Computed values

Bi3 Ga2 In4 P3 [Pmm2, #25]; HISS; volume per atom 29 Å³/atom
TiTaNb2Mo4 [R-3m], on the lattice of TiTaW2Mo4; MS-PBEl; mean density of states in a window of roughly ±0.2 eV centred on EF 0.867 states/eV per atom
Sc3HfZr2P6 (scandium hafnium zirconium phosphide) [C2/m, #12]; AM05; mean density of states in a window of roughly ±0.4 eV centred on EF 0.364 states/eV per atom
Al3C (aluminum carbide) [R-3m, #166]; PBEsol; theoretical Eg 0.0 eV
intermetallic Ca2Ag2Al [Immm, #71]; PET-OMAD-S (machine-learned potential); arithmetic mean of the Voigt and Reuss shear moduli 21.28 GPa; Hill-averaged Young's modulus 56.07 GPa; Poisson's ratio (Hill) 0.317; polycrystalline longitudinal sound velocity 4.151 km s⁻¹; isotropic aggregate VS 2.148 km s⁻¹; ΘD (elastic) 250.8 K
HfSi (hafnium silicide) [Cmcm, #63]; HSE06; mean density of states in a window of roughly ±0.2 eV centred on EF 0.208 states/eV per atom
MnCo3Ga4 [P4/mmm]; HSE06 (remark: doubtful); E_f -0.1 eV/atom
LaYSc2Au4Ga4 [C2/m]; r2SCAN+D3(BJ)-ATM; E_f -0.9 eV/atom
Rb3 Sb1 Te3 [R3m, #160]; PBEsol; average electron effective mass 0.49 m_e
AgAlS2 (silver aluminum sulfide) [Pna2_1, #33], under 2 GPa pressure; r2SCAN; volume per atom 21 Å³/atom [lab value: AgAlS2 (P3m1) at ambient pressure: volume = 18.14 Å³/atom (diffraction)]
Mg2Sc6N (magnesium scandium nitride) [Fm-3m, #225]; HISS; lowest optical phonon frequency at Γ (imaginary shown as negative) 61.91 cm⁻¹
B2 Ge1 Mg1 N4 [I-42m, #121], +2.4% strain along [100], no Poisson relaxation; r2SCAN; average nearest-neighbour interatomic distance 1.721 angstrom; smallest first-neighbour distance of germanium 1.862 angstrom; longest Ge–neighbour distance in the first coordination sphere 1.862 angstrom
Br1 La1 O2 Pb1 [I4mm, #107], biaxially strained by +2% in the (001) plane; r2SCAN; lattice parameter a 4.184 angstrom; c-axis length 12.95 angstrom; ρ_calc 6.712 g/cm^3; average nearest-neighbour interatomic distance 2.586 angstrom; smallest first-neighbour distance of lead 2.398 angstrom; longest Pb–neighbour distance in the first coordination sphere 2.398 angstrom
intermetallic SrYPt2 [Amm2, #38]; PBEsol; E_f -0.9 eV/atom
YScAg2S4 [Cmm2]; PET-MAD-S 1.6 (machine-learned potential); arithmetic mean of the Voigt and Reuss shear moduli 35.59 GPa; Hill-averaged Young's modulus 91.38 GPa; highest zone-center phonon frequency of the computed cell 322.3 cm⁻¹; E_mix (ref. YAgS2 and ScAgS2, both P-421m) 4.023 meV atom⁻¹; Poisson's ratio (Hill) 0.284; polycrystalline longitudinal sound velocity 4.949 km s⁻¹
intermetallic La3Pb2Ga [P-3m1, #164]; LDA; E_f -0.6 eV/atom
Mo2AuC [R-3m]; r2SCAN; in-plane ρλ product 10.84 10⁻¹⁶ Ω m²; ρ0λ along c 8.545 10⁻¹⁶ Ω m²
B1 Si2 Ta6 [P-62m, #189]; r2SCAN; theoretical Eg 0.0 eV
Ba2 Bi1 Br1 Ca2 Te2 [I4/mmm, #139]; r2SCAN+D4+SOC (remark: doubtful); average electron effective mass 0.36 m_e
MgBeZn2S4 [P3m1]; HSE06; E_f -1.1 eV/atom
NaAg2TlCl6 [R3]; GW (G0W0@r2SCAN); theoretical Eg^dir 2.496 eV
Ag2 B1 In1 S4 [I-4, #82], +3% (001) biaxial strain, out-of-plane dimension fixed; PBEsol (remark: doubtful); average ε∞ 8.216; isotropically averaged refractive index n(λ → ∞) 2.866
Na2Hf2O5 (sodium hafnium oxide) [C2/m, #12], uniaxial strain ε = -0.75% along [100]; HSE06; theoretical Eg^dir 5.029 eV
W3MoC2Si2 [P3m1]; HSE06; mean density of states in a window of roughly ±0.2 eV centred on EF 0.413 states/eV per atom
Al5 As3 P2 [I-4m2, #119], under 3 GPa pressure; HSE06; theoretical Eg^dir 2.192 eV
rock-salt InN [Fm-3m, #225], biaxially strained by -0.8% in the (110) plane; PET-OMAD-S (machine-learned potential); lowest optical phonon frequency at Γ (imaginary shown as negative) 293.9 cm⁻¹
sphalerite-type CdTe, [001], [110] shear strain component = +3.38%; PBEsol; lowest optical phonon frequency at Γ (imaginary shown as negative) 140.1 cm⁻¹
intermetallic Nb3VAu3 [P-6m2, #187]; WC (remark: not the ground state); mean density of states in a window of roughly ±0.4 eV centred on EF 1.052 states/eV per atom; spin polarization P close to the Fermi level 6.56 %; maximum local spin moment 1.753 Bohr magnetons
intermetallic FePdCu2 [P4mm, #99], uniaxial strain ε = -2% along [100]; WC; mean density of states in a window of roughly ±0.2 eV centred on EF 0.589 states/eV per atom; Fermi-surface average of vF 4.383 10⁵ m/s; spin polarization P close to the Fermi level -43.78 %; maximum local spin moment 2.816 Bohr magnetons
Y3AlN (yttrium aluminum nitride) [Pm-3m, #221], +1.6% (111) biaxial strain, out-of-plane dimension fixed; PBEsol; mean density of states in a window of roughly ±0.2 eV centred on EF 0.399 states/eV per atom; direction-averaged Drude plasma frequency 3.127 eV; Drude plasma frequency for light polarized in the basal plane 3.128 eV; Drude plasma energy ħω_p along the c axis 3.127 eV; mean ρ0 × λ over crystal directions 22.82 10⁻¹⁶ Ω m²; in-plane ρλ product 22.74 10⁻¹⁶ Ω m²
Ga1 In3 P3 Sb1 [Cm, #8]; r2SCAN+D3(BJ)-ATM+SOC; volume per atom 26 Å³/atom
MnRh2Si [Fm-3m]; HSE06; magnetic moment per atom 1.3 μ_B/atom